PbSrTa2O6 in P4/mmm (-0.75% biaxial strain in the (110) plane) was studied in r2SCAN, where its a-axis length equals 4.039 angstrom, its c equals 8.048 angstrom, its D_calc equals 9.519 g cm⁻³, its mean distance to the closest neighbouring atom equals 2.172 angstrom, its distance from oxygen to the closest atom in its first coordination shell equals 1.993 angstrom and its longest O bond length in the first coordination shell equals 2.031 angstrom.

Within PBEsol, NbP in P-6m2 is found to have an a-axis length of 3.291 angstrom, a c of 3.320 angstrom, a D_calc of 6.605 g cm⁻³, a mean distance to the closest neighbouring atom of 2.523 angstrom, a distance from phosphorus to the closest atom in its first coordination shell of 2.523 angstrom and a longest P bond length in the first coordination shell of 2.523 angstrom. Experimentally, NbP (tetragonal, I41md) has a density of 6.5 g/cm³ (298 K).

InGaAlN3 in Cc (under biaxial strain of +2.4% in the (100) plane) was studied in PBEsol, where its a-axis length equals 9.673 angstrom, its unit-cell parameter b equals 5.793 angstrom, its c equals 5.399 angstrom, its D_calc equals 5.566 g cm⁻³, its mean distance to the closest neighbouring atom equals 1.959 angstrom and its distance from nitrogen to the closest atom in its first coordination shell equals 1.899 angstrom.

Within PBE, V17MnGa2Ge4 in Pmm2 is found to have an a-axis length of 4.732 angstrom, a unit-cell parameter b of 4.748 angstrom and a c of 14.36 angstrom.

Hf3SiNb2N6 in P-3m1 was studied in PBEsol, where its a-axis length equals 3.063 angstrom, its c equals 15.55 angstrom, its D_calc equals 10.95 g cm⁻³, its mean distance to the closest neighbouring atom equals 2.139 angstrom, its distance from silicon to the closest atom in its first coordination shell equals 2.031 angstrom and its longest Si bond length in the first coordination shell equals 2.031 angstrom.

Within r2SCAN, ordered GeS0.4Se0.6 in C2/m is found to have an a-axis length of 12.97 angstrom, a unit-cell parameter b of 3.911 angstrom, a c of 9.563 angstrom, a D_calc of 5.225 g cm⁻³, a mean distance to the closest neighbouring atom of 2.724 angstrom and an angle β between the conventional lattice vectors a and c of 119.5 degrees.

HfZrTi2N2 in P21 was studied in PBE, where its a-axis length equals 5.215 angstrom, its unit-cell parameter b equals 5.146 angstrom, its c equals 6.327 angstrom, its D_calc equals 7.695 g cm⁻³, its mean distance to the closest neighbouring atom equals 2.147 angstrom and its angle β between the conventional lattice vectors a and c equals 90.01 degrees.

Within PBE, RuCo11 in Pmm2 is found to have an a-axis length of 2.521 angstrom, a unit-cell parameter b of 12.16 angstrom, a c of 4.368 angstrom, a D_calc of 9.294 g cm⁻³, a mean distance to the closest neighbouring atom of 2.475 angstrom and a distance from cobalt to the closest atom in its first coordination shell of 2.458 angstrom.

Within PBE+U, SrTlVO4 in P212121 is found to have an a-axis length of 5.976 angstrom, a unit-cell parameter b of 7.666 angstrom and a c of 10.17 angstrom. When it is measured, a = 5.846, b = 7.572, c = 10.012 Å (diffraction, on the paper's own axes).

GaBiI in P-3m1 was studied in PBE+D3(BJ), where its a-axis length equals 4.320 angstrom, its c equals 11.34 angstrom, its D_calc equals 7.349 g cm⁻³ and its mean distance to the closest neighbouring atom equals 2.955 angstrom.

TiSeTe in P-3m1 (under biaxial strain of -2% in the (0001) plane) was studied in PBE+D3(BJ), where its a-axis length equals 3.493 angstrom, its c equals 13.12 angstrom, its D_calc equals 6.095 g cm⁻³, its mean distance to the closest neighbouring atom equals 2.611 angstrom, its distance from tellurium to the closest atom in its first coordination shell equals 2.793 angstrom and its longest Te bond length in the first coordination shell equals 2.793 angstrom. In experiments on unstrained TiSeTe (CdI2 type, P-3m1), the density is 5.79 g/cm³ (X-ray diffraction).

Li2HfWO6 in R3 (+1.2% uniaxial strain along [0001]) was studied in PBE, where its a-axis length equals 5.189 angstrom, its c equals 14.11 angstrom, its D_calc equals 7.150 g cm⁻³, its mean distance to the closest neighbouring atom equals 1.968 angstrom, its distance from hafnium to the closest atom in its first coordination shell equals 2.014 angstrom and its longest Hf bond length in the first coordination shell equals 2.170 angstrom.

BeSnCTe in I2_12_12_1 was studied in r2SCAN, where its a-axis length equals 5.162 angstrom, its unit-cell parameter b equals 5.219 angstrom, its c equals 11.54 angstrom, its D_calc equals 5.712 g cm⁻³, its mean distance to the closest neighbouring atom equals 2.160 angstrom and its distance from tellurium to the closest atom in its first coordination shell equals 2.670 angstrom.

Cd2SSe in P-4m2 (+3% biaxial strain in the (110) plane) was studied in PBE, where its a-axis length equals 4.266 angstrom, its c equals 12.48 angstrom, its D_calc equals 4.923 g cm⁻³, its mean distance to the closest neighbouring atom equals 2.632 angstrom, its distance from sulfur to the closest atom in its first coordination shell equals 2.598 angstrom and its longest S bond length in the first coordination shell equals 2.600 angstrom.

K6Si2O7 in P2_1/c (+0.8% uniaxial deformation along [010]) was studied in r2SCAN, where its a-axis length equals 6.422 angstrom, its unit-cell parameter b equals 8.942 angstrom, its c equals 10.83 angstrom, its D_calc equals 2.625 g cm⁻³, its mean distance to the closest neighbouring atom equals 2.058 angstrom and its distance from silicon to the closest atom in its first coordination shell equals 1.625 angstrom.

NaH2As3O9 in P-1 was studied in PBEsol, where its a-axis length equals 7.248 angstrom, its unit-cell parameter b equals 7.563 angstrom, its c equals 7.947 angstrom, its D_calc equals 3.720 g cm⁻³, its mean distance to the closest neighbouring atom equals 1.563 angstrom and its distance from oxygen to the closest atom in its first coordination shell equals 1.012 angstrom. In the lab, it shows a = 7.167, b = 7.575, c = 7.85 Å (diffraction structure determination, on the paper's own axes).

Within PBE+U, SrCaMnF6 in Aea2 is found to have an a-axis length of 5.622 angstrom, a unit-cell parameter b of 5.618 angstrom and a c of 16.66 angstrom.

Within r2SCAN, SnSi4C2Ge3 in Cm (+1% biaxial strain in the (001) plane) is found to have an a-axis length of 12.34 angstrom, a unit-cell parameter b of 3.697 angstrom, a c of 9.003 angstrom, a D_calc of 4.418 g cm⁻³, a mean distance to the closest neighbouring atom of 2.091 angstrom and a distance from silicon to the closest atom in its first coordination shell of 1.899 angstrom.

Within r2SCAN, Ca2AuN in Fm-3m (under 10 GPa pressure) is found to have an a-axis length of 6.471 angstrom, a D_calc of 7.137 g cm⁻³, a mean distance to the closest neighbouring atom of 2.802 angstrom, a distance from calcium to the closest atom in its first coordination shell of 2.802 angstrom, a longest Ca bond length in the first coordination shell of 2.802 angstrom and a ΔV/V0 of -10.54 %.

Ta2O5 in Pmmn (-2.25% uniaxial strain along [010]) was studied in PBE, where its a-axis length equals 3.905 angstrom, its unit-cell parameter b equals 12.81 angstrom, its c equals 3.929 angstrom, its D_calc equals 7.467 g cm⁻³, its mean distance to the closest neighbouring atom equals 1.900 angstrom and its distance from oxygen to the closest atom in its first coordination shell equals 1.845 angstrom. Experiment gives unstrained Ta2O5 (phase not stated) a density of 8.2 g/cm³ (given as specific gravity).

LiBiHf2O6 in C2/m (-1.6% biaxial strain in the (001) plane) was studied in PBE, where its a-axis length equals 10.49 angstrom, its unit-cell parameter b equals 5.618 angstrom, its c equals 5.528 angstrom, its D_calc equals 7.321 g cm⁻³, its mean distance to the closest neighbouring atom equals 2.025 angstrom and its distance from hafnium to the closest atom in its first coordination shell equals 1.890 angstrom.

Within PBEsol, AlB2-type TiB2 (under 4 GPa pressure) is found to have an a-axis length of 3.005 angstrom, a c of 3.166 angstrom, a D_calc of 4.661 g cm⁻³, a mean distance to the closest neighbouring atom of 1.940 angstrom, a distance from boron to the closest atom in its first coordination shell of 1.735 angstrom and a longest B bond length in the first coordination shell of 1.735 angstrom. Experimentally, TiB2 (C32, P6/mmm) at ambient pressure has a = 3.02, c = 3.21 Å. Experimentally, TiB2 (P6/mmm) at ambient pressure has a density of 4.5 g/cm³ (whisker).

MnS in P6_3/mmc (-3.6% uniaxial deformation along [0001]) was studied in PBE, where its a-axis length equals 3.574 angstrom, its c equals 5.717 angstrom, its D_calc equals 4.568 g cm⁻³, its mean distance to the closest neighbouring atom equals 2.510 angstrom, its distance from manganese to the closest atom in its first coordination shell equals 2.510 angstrom and its longest Mn bond length in the first coordination shell equals 2.510 angstrom. When unstrained MnS (rock salt, Fm-3m) is measured, the density is 4.0546 g/cm³ (298 K, X-ray density).

Within r2SCAN, LaYLu2O6 in Pm (-2% uniaxial strain along [100]) is found to have an a-axis length of 5.745 angstrom, a unit-cell parameter b of 3.653 angstrom, a c of 6.574 angstrom, a D_calc of 8.111 g cm⁻³, a mean distance to the closest neighbouring atom of 2.240 angstrom and a distance from lutetium to the closest atom in its first coordination shell of 2.118 angstrom.

Within PBE, CaCdAsI in Pmm2 (under 1 GPa pressure) is found to have an a-axis length of 4.627 angstrom, a unit-cell parameter b of 4.905 angstrom, a c of 6.693 angstrom, a D_calc of 3.873 g cm⁻³ and a mean distance to the closest neighbouring atom of 2.759 angstrom.

Within PBEsol, ordered Ga0.75Al0.25N in Pm is found to have an a-axis length of 5.141 angstrom, a unit-cell parameter b of 3.164 angstrom, a c of 5.477 angstrom, a D_calc of 5.446 g cm⁻³, a mean distance to the closest neighbouring atom of 1.918 angstrom and an angle β between the conventional lattice vectors a and c of 90.04 degrees.

Within r2SCAN, TiV3O8 in Cm (under biaxial strain of -1.2% in the (001) plane) is found to have an a-axis length of 11.88 angstrom, a unit-cell parameter b of 3.663 angstrom, a c of 6.502 angstrom, a D_calc of 4.024 g cm⁻³, a mean distance to the closest neighbouring atom of 1.807 angstrom and a distance from vanadium to the closest atom in its first coordination shell of 1.669 angstrom.

W2Mo2Te5SSe2 in Cm (under biaxial strain of -1.2% in the (100) plane) was studied in r²SCAN+rVV10, where its a-axis length equals 28.42 angstrom, its unit-cell parameter b equals 3.391 angstrom, its c equals 5.865 angstrom, its D_calc equals 8.330 g cm⁻³, its mean distance to the closest neighbouring atom equals 2.574 angstrom and its distance from tellurium to the closest atom in its first coordination shell equals 2.702 angstrom.

Ce4AuCdCu2 in Pmmm was studied in PBE, where its a-axis length equals 4.270 angstrom, its unit-cell parameter b equals 6.466 angstrom, its c equals 6.549 angstrom, its D_calc equals 9.156 g cm⁻³ and its mean distance to the closest neighbouring atom equals 2.963 angstrom.

Within PBE, AlSn in P-6m2 (-1.5% uniaxial deformation along [0001]) is found to have an a-axis length of 4.284 angstrom, a c of 3.171 angstrom, a D_calc of 4.801 g cm⁻³, a mean distance to the closest neighbouring atom of 2.938 angstrom, a distance from aluminum to the closest atom in its first coordination shell of 2.938 angstrom and a longest Al bond length in the first coordination shell of 3.171 angstrom.

Within PBEsol, HfTa4NbC6 in P3m1 (+1.2% uniaxial deformation along [11-20]) is found to have an a-axis length of 3.163 angstrom, a c of 15.44 angstrom, a D_calc of 13.16 g cm⁻³, a mean distance to the closest neighbouring atom of 2.223 angstrom, a distance from hafnium to the closest atom in its first coordination shell of 2.266 angstrom and a longest Hf bond length in the first coordination shell of 2.289 angstrom.

Within PBEsol, TiMoN2 in P-6 is found to have an a-axis length of 5.060 angstrom, a c of 5.530 angstrom, a D_calc of 6.982 g cm⁻³, a mean distance to the closest neighbouring atom of 2.007 angstrom, a distance from molybdenum to the closest atom in its first coordination shell of 1.966 angstrom and a longest Mo bond length in the first coordination shell of 2.093 angstrom.